DFT (r2SCAN) run on Rb₄Co₂O₅ [C2/c, No. 15] finished: calculated gap between filled and empty bands at the mesh's k-points, which can be wider than the band gap (0 if under 0.1 eV) = 0.86 eV
DFT (r2SCAN) run on SnBi2Te4, sheet finished: ionization potential = 5.26 eV
DFT (PBEsol) run on ScInGa2O6 [R3], R3 order with 25% unlike pairs finished: lattice constant a = 5.193 Å, lattice constant c = 14.04 Å, density = 6.008 g/cm³, mean distance to the nearest neighbour = 1.977 Å
DFT (PBE) run on MoAg [Cmme, No. 67] finished: calculated band gap = 0.00 eV
Stillinger-Weber (force field) run on Hg₅S₄Se [R3m, No. 160] (remark: without LO-TO splitting) finished: highest zone-center phonon frequency = 346 cm⁻¹
PBE+D3 run on BiSbTe₃, 2D form, biaxially strained in plane by +1.5% (remark: doubtful) finished: electron affinity = 3.84 eV
DFT (LDA) run on NaCl-type lanthanum mononitride, -1.2% strain applied along the [001] axis finished: volume = 17.7 Å³ per atom [lab value: unstrained LaN (Fm-3m): volume 18.62 Å³/atom (diffraction)]
DFT (LDA) run on Cd₃SSeTe [Imm2, No. 44] finished: volume = 28.0 Å³ per atom
DFT (r2SCAN) run on TiOsP [P6̄2m, No. 189], biaxially strained by -3% in the (101̄0) plane, cell otherwise fixed finished: mean in-plane stress, positive in tension = -20.65 GPa
HSE06@PBE run on PdSeO₃ (palladium(II) selenite), 2D form finished: calculated smallest direct gap = 3.010 eV
DFT (PBE) run on CuY [Pm3̄m, No. 221] finished: elastic Debye temperature = 284.9 K [lab value: CuY (Pnma): Debye temperature 260 K (calorimetric, calorimetry 2-80 K)]
SevenNet-0 (machine-learned potential) run on CeZr [R3̄m, No. 166], biaxial ε∥ = +0.5%, (0001) plane finished: volume = 25.2 Å³ per atom